Compound; Space group; System; Theory; Remark; Result; expt.
ZrSnS₄; -; 2D sheet, -0.5% biaxial strain in its plane; LDA; -; "elastic strain energy 0.731 meV per atom; average in-plane stress (tensile positive) -0.442 N/m"; -
Ti₃AlC; Pm3̄m, cubic; -; PBEsol; -; atomic volume 14.2 Å³ per atom; -
ordered Mg₀.₅Zn₀.₅O; P3m1, trigonal; at 15 GPa; PBE; -; theoretical E_gap 1.98 eV; Mg0.5Zn0.5O (alloy): band gap = 4.5 eV (film)
ordered Si₀.₅Sn₀.₅; R3m, rhombohedral; -2% biaxial strain in the (0001) plane; PBEsol; doubtful; electron effective mass m* 0.22 m₀; -
In₂AlAsSb₂; Imm2, orthorhombic; -4.5% biaxial strain in the (001) plane, other dimensions held; B3LYP; -; theoretical lowest direct bandgap 1.117 eV; -
MgCd₄Zn₃O₈; Pm, monoclinic; +1.2% uniaxial strain along [001]; r²SCAN; -; electron effective mass m* 0.15 m₀; -
Mn3FePt12; P4/mmm; -; PET-OMat-S (machine-learned potential); -; formation enthalpy -0.33 eV/atom; -
W₂TiGeSi₅; I4mm, tetragonal; +3% biaxial strain in the (001) plane; LDA; -; theoretical E_gap 0.00 eV; -
ordered Sc₀.₇₅Al₀.₂₅N; R3̄m, rhombohedral; -1% uniaxial strain along [11-20]; LDA; -; atomic volume 10.1 Å³ per atom; -
ordered AlSb₀.₇₅P₀.₂₅; P4̄3m, cubic; P-42m order; SevenNet-0 (machine-learned potential); -; atomic volume 27.4 Å³ per atom; -
PtMoSe₃Te; -; 2D sheet; HSE06@PBE; doubtful; VBM depth below vacuum 5.63 eV; -
2H-CuGaO2; P63/mmc; -; PBE; -; "average high-frequency dielectric constant 5.917; zero-frequency electronic refractive index (directional average) 2.432"; -
GeSi15; P3m1; +3.6% shear strain between [0001] and [11-20]; GFN1-xTB (tight binding); doubtful: the gap is so narrow that the bands may be inverted; directional harmonic mean hole mass ⟨1/mh*⟩⁻¹ 0.354 m₀; -
TaW; Cmmm, orthorhombic; -3.6% biaxial strain in the (100) plane, other dimensions held; PBEsol; -; "density of electronic states g(E) within roughly 0.2 eV on either side of the Fermi level 0.581 states/eV per atom; average electron speed at the Fermi level 7.767 10⁵ m/s; elastic strain energy 87.46 meV per atom; ⟨σ∥⟩ (tension positive) -25.74 GPa"; -
α-quartz SiO₂; -; -; rigid-ion Morse (force field); -; atomic volume 12.7 Å³ per atom; volume = 12.56 Å³/atom (diffraction)
CuMn₃O₂F₆; P2₁/c, monoclinic; -; r²SCAN; -; net magnetization 1.15 μB per atom; -
In3Te4; Fd-3m; -; PBE+D3(BJ); -; density of electronic states g(E) within roughly 0.4 eV on either side of the Fermi level 0.324 states/eV per atom; -
HfSn₃Se₈; -; 2D sheet; PBEsol; -; theoretical E_gap 0.00 eV; -
FeNiO2; P3m1; -1.2% biaxial strain in the (0001) plane; SevenNet-0 (machine-learned potential); -; atomic volume 10.0 Å³ per atom; -
InSi₂TaO₈; I4̄m2, tetragonal; -; PBE; -; directional harmonic mean hole mass ⟨1/mh*⟩⁻¹ 2.622 m₀; -
Cd₂PbP₂; P4̄m2, tetragonal; on the lattice of Mg2PbP2; PET-MAD-S 1.6 (machine-learned potential); -; c44 4.74 GPa; -
TaMoN; R3m, rhombohedral; -; PET-OMAD-S (machine-learned potential); -; lowest q = 0 optical phonon frequency ν_opt (minus sign if imaginary) 134.9 cm⁻¹; -
Ca₃TaO₄; Pm3̄m, cubic; -; PBEsol; -; "G_VRH 89.88 GPa; Young's modulus (Voigt–Reuss–Hill average) 225.7 GPa; c11 320.3 GPa; c12 70.41 GPa; c44 71.93 GPa; highest zone-center phonon frequency of the computed cell 461.3 cm⁻¹"; -
ordered Si₀.₅Ge₀.₅; P6₃mc, hexagonal; -3% biaxial strain in the (0001) plane; GFN1-xTB (tight binding); -; atomic volume 22.1 Å³ per atom; -